Formula; Symmetry; Case; Method; Remark; Result; measured
LuZrTi2P2; I4mm; -; DFT (LDA); -; density of states within about 0.2 eV of the Fermi level 0.697 states/eV per atom; -
LaAu; Cmcm; constrained to the LaNi lattice; vdW-DF-cx; -; "density of states within about 0.2 eV of the Fermi level 0.794 states/eV per atom; mean Fermi velocity 4.118 10⁵ m/s"; -
Ti2VPt; P4/mmm; constrained to the Hf2VPt lattice; DFT-PBEsol; -; "density of states within about 0.2 eV of the Fermi level 1.181 states/eV per atom; mean Fermi velocity 3.025 10⁵ m/s; Drude plasma energy (mean over directions) 4.695 eV; Drude plasma energy (in the basal plane) 5.127 eV; Drude plasma energy (along c) 3.683 eV; resistivity times mean free path, ρλ (mean over directions) 8.618 10⁻¹⁶ Ω m²"; -
CuAgSn; R-3m; -; PBEsol+D3(BJ); -; density of states within about 0.2 eV of the Fermi level 0.314 states/eV per atom; -
ZrVW; P4/nmm; -; BLYP; -; density of states within about 0.2 eV of the Fermi level 1.227 states/eV per atom; -
beta-MoGe2; -; uniaxial [001] strain of +1.6%, laterally clamped; r2SCAN+D3(BJ); -; "density of states within about 0.2 eV of the Fermi level 0.183 states/eV per atom; mean Fermi velocity 4.191 10⁵ m/s; energy relative to the unstrained cell 4.473 meV/atom; uniaxial stress, positive in tension 5.806 GPa"; -
CoRh7; Fm-3m; -; HISS; not the ground state; "density of states within about 0.2 eV of the Fermi level 0.568 states/eV per atom; spin polarisation near the Fermi level 12.12 %; shear modulus (Hill average) 150.4 GPa; Young's modulus (Hill average) 379.5 GPa; elastic constant C11 409.7 GPa; elastic constant C12 192.9 GPa"; -
AuCd2Ga; R3m; on the lattice of AuIn2Ga; DFT-r2SCAN; -; "density of states within about 0.2 eV of the Fermi level 0.375 states/eV per atom; mean Fermi velocity 10.13 10⁵ m/s; Drude plasma energy (mean over directions) 7.113 eV; Drude plasma energy (in the basal plane) 7.047 eV; Drude plasma energy (along c) 7.243 eV; resistivity times mean free path, ρλ (mean over directions) 11.13 10⁻¹⁶ Ω m²"; -
YNiGa2; R-3m; -; DFT-PBEsol; -; "density of states within about 0.2 eV of the Fermi level 0.537 states/eV per atom; mean Fermi velocity 4.568 10⁵ m/s; shear modulus (Hill average) 52.74 GPa; Young's modulus (Hill average) 134.6 GPa; elastic constant C11 205.8 GPa; elastic constant C12 72.83 GPa"; -
HfNb2TaC4; Pmm2; -; OFR2; -; density of states within about 0.2 eV of the Fermi level 0.328 states/eV per atom; -
CaScCu2Ge2; P-3m1; -; DFT-r2SCAN; -; density of states within about 0.2 eV of the Fermi level 0.400 states/eV per atom; -
Pd4Ge; Cmmm; -; DFT-r2SCAN; -; density of states within about 0.2 eV of the Fermi level 0.390 states/eV per atom; -
fct FePt; -; uniaxial strain ∥ [100]: +3%; DFT-HSE06; -; "density of states within about 0.2 eV of the Fermi level 0.423 states/eV per atom; spin polarisation near the Fermi level -56.63 %; largest spin moment on one atom 3.559 μB; uniaxial stress, positive in tension 2.902 GPa"; FePt (P4/mmm): ordered moment = 2.8 μB (for Fe, by neutron diffraction, on a bulk sample)
Hf3SnH; Pm-3m; -; BEEF-vdW; -; "density of states within about 0.2 eV of the Fermi level 0.902 states/eV per atom; shear modulus (Hill average) 37.23 GPa; Young's modulus (Hill average) 101.4 GPa; elastic constant C11 135.6 GPa; elastic constant C12 114.9 GPa; elastic constant C44 80.97 GPa"; -
Zr6Sn2O; Fm-3m; constrained to the Ti6Sn2O lattice; DFT-PBEsol; -; density of states within about 0.2 eV of the Fermi level 0.996 states/eV per atom; -
Ta2NbMo5; C2/m; -; DFT-HSE06; -; "density of states within about 0.2 eV of the Fermi level 0.411 states/eV per atom; shear modulus (Hill average) 81.60 GPa; Young's modulus (Hill average) 221.1 GPa; Poisson's ratio (Hill average) 0.355; longitudinal speed of sound in a polycrystal 5.503 km/s; transverse speed of sound in a polycrystal 2.610 km/s"; -